At the HSE06@PBE level, Ag2AlInTe4 [I-4] (+0.8% biaxial strain in the (001) plane) shows a calculated lowest direct band-gap energy E_dir of 1.364 eV. At the PBE level, Ga2In4P3As3 [Cm, No. 8] shows a calculated lowest direct band-gap energy E_dir of 0.246 eV. At the GW (G₀W₀@PBE) level, Al2B2N3P [Pmm2, No. 25] shows a calculated lowest direct band-gap energy E_dir of 2.419 eV. In the lab, La2O3 (C-form, Ia-3) shows an optical gap of 5.6 eV (film, onset of strong absorption, UV absorption edge). At the GW (G₀W₀@PBE) level, hexagonal La2O3 [P-3m1] (+3% uniaxial strain along [11-20]) shows a calculated lowest direct band-gap energy E_dir of 5.280 eV. According to PBE0, caesium hexafluoronickelate(IV) [Fm-3m, No. 225] has a calculated lowest direct band-gap energy E_dir of 5.269 eV. At the HSE06 level, GeHf3O8 [C2] (+1.12% shear strain between [001] and [010]) shows a calculated lowest direct band-gap energy E_dir of 6.027 eV. At the HSE06 level, TiGe [F-43m, No. 216] (at the lattice parameters of PbGe) shows a calculated lowest direct band-gap energy E_dir of 1.012 eV. As measured, unstrained InYBa2Se5 (Cmc21) has a band gap of 2.31 eV (powder, diffuse reflectance). At the LDA level, InYBa2Se5 [Cmc21, No. 36] ((001) in-plane biaxial strain of -1%) shows a calculated lowest direct band-gap energy E_dir of 1.109 eV. Experiment gives CaTiO3 (orthorhombic perovskite, Pnma) a smallest direct gap of 3.5 eV (Gamma-Gamma, approximate). At the HSE06 level, calcium titanium trioxide [R3m, No. 160] shows a calculated lowest direct band-gap energy E_dir of 4.592 eV. According to r²SCANh, ScGe2SbSe5 [P3m1, No. 156] ((0001) in-plane biaxial strain of -2.25%) has a calculated lowest direct band-gap energy E_dir of 1.145 eV. According to HSE06, Na3AsP2H18 [P-3m1] (+0.75% biaxial strain in the (10-10) plane) has a calculated lowest direct band-gap energy E_dir of 1.498 eV. Experiment gives SiO2 (P42/mnm) an optical gap of 8.75 eV (single crystal, 290 K, optical absorption threshold). At the HSE06@PBE level, moganite (silicon(IV) oxide) shows a calculated lowest direct band-gap energy E_dir of 7.973 eV. According to PW91, AlIn3P2As2 [Cm, No. 8] ((001) in-plane biaxial strain of -2%) has a calculated lowest direct band-gap energy E_dir of 0.652 eV. When unstrained GeO2 (rutile, P42/mnm) is measured, the band gap is 4.68 eV (10 K, optical absorption). At the HSE06@PBE level, rutile germanium(IV) oxide ((001) in-plane biaxial strain of +1%) shows a calculated lowest direct band-gap energy E_dir of 2.881 eV. According to HSE06, TiHfPb2O6 [Pmm2, No. 25] has a calculated lowest direct band-gap energy E_dir of 3.657 eV. At the r²SCAN+rVV10 level, Mo4SSe3Te4 [Pm] (-0.8% uniaxial strain along [010]) shows a calculated lowest direct band-gap energy E_dir of 1.115 eV.